First-principles data

formula, space group, method, average volume per atom [Å^3/atom], experimental value
GeS, P21/m, rVV10, 24.8, GeS (Pnma): volume = 20.48 Å³/atom (diffraction)
Al2Co3Ge2, "Immm, no. 71", HSE06, 12.5, -
TaRhP, P-62m, r2SCAN, 14.2, -
tetragonal scheelite BiVO4, I41/a, PET-OMAD-S+D3(BJ) (machine-learned potential), 12.3, BiVO4 (Pbcn): volume = 13.51 Å³/atom (diffraction)